Calculated properties

Compound  Symmetry  Case  Functional  Remark  Result  expt.
Ag6AsPO8  P23, #195  external pressure of 16 GPa  GGA-PBEsol  -  volume 12.2 Å³ per atom  -
Hf3BaO6  P4/mmm, #123  in the BaTi3O6 lattice  RPBE  -  density of states within about 0.2 eV of the Fermi level 0.452 states/eV per atom  -
molybdenum(IV) selenide  -  sheet, -1.5% in-plane biaxial strain  HSE  -  theoretical band gap 2.08 eV  -
In2GaAlO6  R3  -  GGA-PBE  doubtful  hole mass (harmonic mean over directions) 1.905 m_e  -
Hg3AuO2  Pmma, #51  -  SevenNet-0 (machine-learned potential)  doubtful: it includes the strain energy of another functional's geometry  formation energy -0.14 eV per atom  -
rock-salt scandium monobismuthide  Fm-3m, #225  -  LDA  -  volume 25.3 Å³ per atom  -
tantalum monophosphide  I41md, #109  -  PET-OMat-S (machine-learned potential)  -  bulk modulus 207 GPa  bulk modulus = 225 GPa (synchrotron XRD in a diamond anvil cell)
Zn4Ag2AuPt  Pmmm, #47  -  GGA-PBE  -  density of states within about 0.2 eV of the Fermi level 0.282 states/eV per atom  -
AlIn2P2As  Imm2, #44  -  LDA  -  volume 23.9 Å³ per atom  -
Al5P2As3  R3m, #160  biaxially strained by +1% in the (0001) plane, cell otherwise fixed  PBE+D3(BJ)  -  theoretical smallest direct gap 2.045 eV  -
AlB3N4  Imm2, #44  -  PET-MAD-S 1.6+D3(BJ) (machine-learned potential)  -  volume 10.8 Å³ per atom  -
PtSnSe4  P-3m1, #164  uniaxially strained by +1% along [11-20]  LDA  -  density of states within about 0.2 eV of the Fermi level 0.202 states/eV per atom  -
B4NPAs2  Pmm2, #25  -  HSE  -  theoretical band gap 0.00 eV  -
Al3GaIn2N6  Cm, #8  uniaxial [100] strain of +2.4%, laterally clamped  PET-MAD-S 1.6+D3(BJ) (machine-learned potential)  -  energy relative to the unstrained cell 6.805 meV/atom; uniaxial stress, positive in tension 7.399 GPa  -
Pt3Cd3SnSb  Pm  -  PET-OMat-S (machine-learned potential)  -  bulk modulus 71 GPa  -
TiWHfN3  Imm2, #44  -  GGA-PBEsol  -  volume 10.2 Å³ per atom  -
Zn2Zr  Fd-3m, #227  in the TaZn2 lattice  GGA-PBE  -  lowest optical phonon at the zone centre (negative if imaginary) 120.5 cm⁻¹  -
cobalt monoaluminide  R-3m, #166  -  GGA-PBE  -  net magnetic moment 0.67 μB per atom  -
Ga3InTeSe3  P3m1, #156  -  PBE+D3(BJ)  -  shear modulus (Hill average) 17.45 GPa; Young's modulus (Hill average) 43.43 GPa; elastic constant C11 76.60 GPa; elastic constant C12 21.24 GPa; elastic constant C13 11.78 GPa  -
Ge2NBr  Pmn21  -  rev-vdW-DF2  -  formation energy -0.19 eV per atom  -
Ga4ZnCdO8  F-43m, #216  -  GGA-PBEsol  -  theoretical smallest direct gap 2.043 eV  -
HgBa2B2O6  R-3m, #166  -  MACE-MPA-0 (machine-learned potential)  -  formation energy -2.38 eV per atom  -
HfWSi2O8  Imm2, #44  (001) in-plane biaxial strain of +2%  WC  doubtful: the gap is so narrow that the bands may be crossed or inverted  theoretical smallest direct gap 0.085 eV  -
Au  Fm-3m  -  WC+SOC  -  density of states within about 0.2 eV of the Fermi level 0.301 states/eV per atom; mean Fermi velocity 12.71 10⁵ m/s  -